Computed values

According to DFT-LDA, the (11-20) surface of K2Pb2PSb (P3m1) (4.4 Å film) has a calculated E$_g$ (direct) of 0.922 eV.
At the HSE06@PBE level, a sheet of InGa5Se6 (Cm) (1 layer) shows a calculated E$_g$ (direct) of 2.817 eV.
At the HSE06@PBE level, CaFCl(11-20) (P6$_3$/mmc, no. 194) (7.8 Å thick film) shows a calculated E$_g$ (direct) of 6.848 eV.
According to PBE+U, AlZnScO$_4$ (R3m, no. 160) has a calculated E$_g$ (direct) of 3.652 eV.
According to PBEsol+D3, GaBiO$_3$ (R3c, no. 161) has a calculated E$_g$ (direct) of 3.220 eV.
At the HSE06@PBE level, HfGeO$_4$(100) (I-4m2, no. 119) (5.8 Å thick film) shows a calculated E$_g$ (direct) of 4.219 eV.
According to revPBE, MgSiO$_3$ (C2/m, no. 12) has a calculated E$_g$ (direct) of 4.901 eV. Experiment gives MgSiO3 (enstatite, Pbca) a band gap of 8.8 eV (300 K, normal-incidence specular reflectance).
At the r2SCAN meta-GGA level, Ge4SSeTe2 (Cm) shows a calculated E$_g$ (direct) of 0.519 eV.
At the PBE0@PBE level, Sn$_2$MgO$_3$(010) (P2$_1$/m, no. 11) (4.0 Å thick film) shows a calculated E$_g$ (direct) of 3.704 eV.
According to PBEsol+D3, a 2D sheet of tetragonal SnBaF4 (2 layers thick) has a calculated E$_g$ (direct) of 3.292 eV.
According to DFT (PBEsol), the (110) surface of BN (F-43m) (12.8 Å film) has a calculated E$_g$ (direct) of 2.932 eV. As measured, BN (hexagonal (layered), P63/mmc) has a smallest direct gap of 6.42 eV (film, 300 K, photocurrent excitation spectroscopy).
According to rSCAN, the (010) surface of HfTiO4 (P21212) (10.1 Å film) has a calculated E$_g$ (direct) of 3.165 eV.
According to PBE+D3(BJ), a freestanding sheet of In$_8$Te$_2$Se$_5$S (Pm, no. 6) (1 ML) has a calculated E$_g$ (direct) of 1.509 eV.
At the LAK level, InScN$_2$ (I4$_1$/amd, no. 141) shows a calculated E$_g$ (direct) of 2.654 eV.
At the DFT (PBEsol) level, Zn$_4$MgO$_5$(100) (I-4, no. 82) (7.2 Å thick film) shows a calculated E$_g$ (direct) of 1.358 eV. When Zn0.8Mg0.2O (alloy, Fm-3m) is measured, the smallest direct gap is 4.73 eV (film, abstract says band gap).
According to DFT (PBEsol), GaIn$_2$PAs$_2$(010) (Cm, no. 8) (8.3 Å thick film) has a calculated E$_g$ (direct) of 1.125 eV.
At the PBE0@PBE level, AlInN$_2$(11-20) (P3m1, no. 156) (5.0 Å thick film) shows a calculated E$_g$ (direct) of 2.516 eV. As measured, Al0.5In0.5N (alloy, wurtzite, P63mc) has an optical gap of 2.56 eV (film, sputtered on sapphire, degenerate n-type 10^20-10^21 cm-3, Burstein-Moss shifted).
At the DFT (PBEsol) level, Hg$_2$SeTe(11-20) (R3m, no. 160) (9.0 Å thick film) shows a calculated E$_g$ (direct) of 0.562 eV.
According to HSE06 hybrid DFT, a (10-10)-oriented film of CdSe (thickness ~8 Å, S replacing the outermost Se atoms) has a calculated E$_g$ (direct) of 2.417 eV.
At the DFT-LDA level, a freestanding sheet of Ga$_2$SeS (P3m1, no. 156) (N = 2 layers) shows a calculated E$_g$ (direct) of 1.723 eV.
At the HSE06@PBE level, Bi4SeS5 (Pm) shows a calculated E$_g$ (direct) of 0.929 eV.
At the HSE06 hybrid DFT level, AlScN$_2$ (Pmmn, no. 59) shows a calculated E$_g$ (direct) of 2.053 eV.
At the PBE0@PBE level, cubic CsO$_4$Cl(110) (F-43m, no. 216) (5.7 Å thick film) (remark: doubtful: the cells may differ in a second way, such as a distortion that only some of them made, so their differences needn't come from the stated change) shows a calculated E$_g$ (direct) of 7.749 eV.
At the HSE06 hybrid DFT level, the (11-20) surface of In2PAs (R3m) (8.6 Å film) shows a calculated E$_g$ (direct) of 1.632 eV.
According to PBE0@PBE, Al2GaAs3 (P3m1) has a calculated E$_g$ (direct) of 2.525 eV.
At the r2SCAN meta-GGA level, the (110) surface of CsCl-type TlI (Pm-3m) (14.9 Å film) shows a calculated E$_g$ (direct) of 2.392 eV. In the lab, bulk TlI (Cmcm) shows a band gap of 2.8 eV.
According to HSE06@PBE, Ga$_2$InP$_3$(110) (Cmc2$_1$, no. 36) (11.6 Å thick film) has a calculated E$_g$ (direct) of 2.380 eV.
At the HSE06@PBE level, a freestanding sheet of Ga$_2$TeSe (P3m1, no. 156) (N = 3 layers) shows a calculated E$_g$ (direct) of 1.396 eV. Experimentally, GaTe0.5Se0.5 (alloy, monoclinic, C2/m) has a band gap of 1.8 eV (nanostructure, photoluminescence).
At the HSE06@PBE level, SnGeO$_4$(010) (P2$_1$2$_1$2, no. 18) (7.7 Å thick film) shows a calculated E$_g$ (direct) of 2.844 eV.
At the HSE06@PBE level, vacancy-ordered double perovskite Rb2TeCl6 (Fm-3m) shows a calculated E$_g$ (direct) of 3.648 eV.
According to PBE0@PBE, Ta$_2$O$_5$ (Pmmn, no. 59) has a calculated E$_g$ (direct) of 5.355 eV. Measurements on Ta2O5 (Amm2) find a band gap of 4.0 eV (powder, diffuse reflectance).
At the DFT (PBE) level, Al$_4$PAs$_2$Sb(11-20) (R3m, no. 160) (4.1 Å thick film) shows a calculated E$_g$ (direct) of 1.943 eV.